{"formula": "triclinic GaAlO3", "sg": "P1, no. 1", "case": "on the lattice of InAlO3", "xc": "DFT (PBE)", "calculated band gap [eV]": 1.6, "experiment": "GaAlO3 (alloy, R-3c): band gap = 6.45 eV (film, XPS energy-loss onset)"}